| compound | symmetry | method | cell volume per atom [Å3/atom] | experiment |
|---|---|---|---|---|
| Zr3TiP2S4 | Pm | rVV10 | 21 | - |
| Tl2SCl4IBr | I4mm | r²SCAN+SOC | 29 | - |
| rocksalt thallous bromide | Fm-3m | SOGGA | 35 | TlBr (Pm-3m): volume 31.52 Å³/atom (diffraction) |
| Hg2PdCu3 | P-3m1 | r²SCAN+SOC | 15 | - |
| h-BN | P63/mmc | LDA | 9 | volume 9.04 Å³/atom (diffraction) |
| AlBP2 | P3m1 | TM | 16 | - |
| Hf3TaN4 | Pmm2 | PBEsol | 11 | - |
| MoSn2 | I4/mcm | LDA | 20 | - |
| Ca3NbO4 | P2/c | HSE06 | 13 | - |
| In6GaP4As3 | R3m | r²SCAN+rVV10 | 26 | - |
| Ti3Ru2Zn | P4/mmm | r²SCAN | 15 | - |
| ZrCo2Zn | Fm-3m | r²SCAN | 13 | - |